Calculated properties

Ti3ZnC [P63/mmc] / DFT-PBEsol / cell volume per atom: 14 Å3/atom
trigonal VTa2 [P-3m1] / DFT-PBEsol / cell volume per atom: 16 Å3/atom
2H graphite (C) / r2SCAN+rVV10 / cell volume per atom: 9 Å3/atom [experiment: volume 8.82 Å³/atom (diffraction)]
tetragonal CuAgZnSiSe4 [I-4] / DFT-PBEsol / cell volume per atom: 22 Å3/atom
AlNiCu4 [P4/mmm] / HSEsol+SOC / cell volume per atom: 12 Å3/atom
Fe2Ni [Fd-3m] / DFT-HSE06 (remark: doubtful) / cell volume per atom: 12 Å3/atom
tetragonal ScFeAu4 [P4/mmm] / DFT-r2SCAN / cell volume per atom: 17 Å3/atom
tetragonal Hf2TaIn [P4/mmm] / DFT-r2SCAN / cell volume per atom: 21 Å3/atom